Calculated properties

Within DFT-PBE, the Zn_Ga defect in monoclinic GaInO₃ (with 12.5% zinc) (remark: doubtful: a missing or small moment may come from starting with too little spin, or none) is found to have a net spin magnetic moment per cell of 0.000 Bohr magnetons and a max. atomic spin moment ms of 0.000 Bohr magnetons.

Within DFT-PBE, the Sn_As defect in ordered AlP₀.₅As₀.₂₅Sb₀.₂₅ [Pm, monoclinic] (substitution level 1/4) is found to have a substitution energy of 2.05 eV.

As measured, SiO2 (P42/mnm) has an optical gap of 8.75 eV (single crystal, 290 K, optical absorption threshold). β-cristobalite silica [I4̄2d, tetragonal] was studied in revPBE+D3(BJ), where its computed direct gap Eg,dir equals 5.965 eV.

In the lab, RuTe2 (Pa-3) shows a volume of 21.75 Å³/atom (diffraction). pyrite-type ruthenium ditelluride was studied in PET-MAD-S 1.6 (machine-learned potential), where its cell volume per atom equals 22.3 Å3/atom.

Within SevenNet-l3i5 (machine-learned potential), Ga substituting for Si in AlTaCSi [R3m] (1 in 7) (remark: doubtful: it relaxed to a cell whose proportions differ from the given one's by over 8%) is found to have a substitution energy of 0.04 eV.

Within DFT-PBEsol, zirconium carbosulfide MAX phase [P6₃/mmc, hexagonal] is found to have a DOS within ~0.2 eV of EF of 0.194 states/eV per atom.

Within DFT-PBE, the (11-20) surface of hcp Y [P63/mmc] (9.0 Å film) (remark: doubtful: it includes the strain energy of another functional's geometry) is found to have an E_surf of 1.01 J/m2.

Within DFT-PBEsol, the (112̄0) TiSiC₂ surface [P6₃mc, hexagonal] (film thickness 4.8 Å) is found to have an IP of 4.49 eV.

Within r²SCAN+rVV10, the Fe_Ir defect in Co₃IrSi₄ [R3, rhombohedral] (substitution level 1/4) is found to have a substitution energy of 0.59 eV.

The Hf_Ta defect (6-fold site) in VTa₂N₃ [P6̄, hexagonal] (with 16.7% hafnium) was studied in DFT (LDA), where its DOS within ~0.4 eV of EF equals 0.174 states/eV per atom.

Within PW91, scandium aluminate [R3c, rhombohedral] is found to have a mean electronic dielectric constant ε∞ of 4.176, a static refractive index n(0) averaged over directions of 2.043 and a birefringence Δn (ne − no) of -0.064.

A sheet of 1T-TiSSe [P3m1] (2 layers) was studied in DFT (LDA) (remark: doubtful), where its work function equals 5.74 eV.

the (110) AlCuNi₂ surface [Pmm2, orthorhombic] (film thickness 6.2 Å) was studied in DFT-PBEsol, where its DOS within ~0.2 eV of EF equals 0.760 states/eV per atom.

GaAlNAs [P3m1] was studied in PET-OMat-S (machine-learned potential), where its ΔHf equals -0.35 eV atom⁻¹.

Within DFT (LDA), a nanosheet of HfSeS [P3m1, trigonal] (4-layer) (remark: doubtful) is found to have an electron affinity of 5.35 eV.

Within DFT-PBEsol, In4Ga4SbAs3Bi4 [R3m] is found to have a cell volume per atom of 30.9 Å3/atom.

Within PBE0@PBE, a nanosheet of BiLiCl₂Br₂ [Cmmm, orthorhombic] (3-layer) is found to have an IP of 7.73 eV.

ordered AlTa₀.₂₅Nb₀.₇₅O₄ [Immm, orthorhombic] was studied in DFT-r2SCAN, where its length of lattice vector a equals 6.380 angstrom, its lattice parameter b equals 6.491 angstrom and its c lattice constant equals 11.95 angstrom.

When GaSe (R3m) is measured, the band gap is 2.0 eV. Within rev-vdW-DF2, gamma-GaSe [R3m] is found to have a computed band gap of 0.64 eV.

the (100) Al₃AuLa surface [I4mm, tetragonal] (film thickness 8.7 Å) was studied in DFT-PBEsol, where its DOS within ~0.2 eV of EF equals 0.654 states/eV per atom.

the (112̄0) NiFeMn surface [P3m1, trigonal] (film thickness 4.9 Å) was studied in DFT (LDA) (remark: doubtful), where its DOS within ~0.2 eV of EF equals 1.736 states/eV per atom.

Hf₅N₅S₂ [C2/m, monoclinic] was studied in SevenNet-l3i5 (machine-learned potential), where its θD from elastic constants equals 365.5 K.

Sn₂Ag₃Au₃ [P6̄m2, hexagonal] was studied in DFT-PBE (remark: doubtful), where its DOS within ~0.4 eV of EF equals 0.276 states/eV per atom.

Within DFT-PBEsol, a neutral O interstitial in hcp Ag [P63/mmc] (36-atom cell) is found to have a maximum host-atom displacement Δr_max of 0.182 angstrom.

ordered Sn₀.₅Ge₀.₅Se₀.₅Te₀.₅ [R3m, rhombohedral] was studied in DFT-HSE06, where its computed direct gap Eg,dir equals 0.650 eV.

Within DFT-PBEsol, the (100) surface of Fe2Ni3 [C2/m] (10.7 Å film) is found to have a magnetic moment of 1.46 μB/atom.

CrTiN₂ [P4/mmm, tetragonal] was studied in PET-OMat-S (machine-learned potential), where its elastic stiffness constant C44 equals 104.8 GPa, its isotropic Poisson ratio (VRH) equals 0.243, its polycrystalline P-wave velocity equals 8.246 km s⁻¹, its S-wave velocity of the polycrystalline material equals 4.806 km s⁻¹ and its θD from elastic constants equals 756.4 K.

Within DFT-PBEsol, nickel germanide [R3̄m, rhombohedral] is found to have a length of lattice vector a of 2.809 angstrom, a c lattice constant of 11.21 angstrom, a ρ of 8.541 g/cm3, an average nearest-neighbour interatomic distance of 2.474 angstrom and a smallest interatomic separation of 2.474 angstrom.

The neutral V_Ru defect (site 2 of 2) in Al₆Ni₂CoRu₃ [P3̄m1, trigonal] (pure-element reservoirs, 36-atom supercell) was studied in DFT-PBEsol, where its defect formation enthalpy ΔHf equals 1.30 eV.

A nanosheet of B₄PN₃ was studied in DFT-HSE06, where its electron affinity equals 1.93 eV.

Within DFT (LDA), a nanosheet of platinum disulfide [P3̄m1, trigonal] (number of layers: 1) is found to have an IP of 6.26 eV.

Si2GeC [P-4m2] was studied in DFT-r2SCAN (remark: doubtful: it includes the strain energy of another functional's geometry), where its SiC–SiGe mixing energy (F4̄3m endmembers as reference) equals 458.3 meV per atom.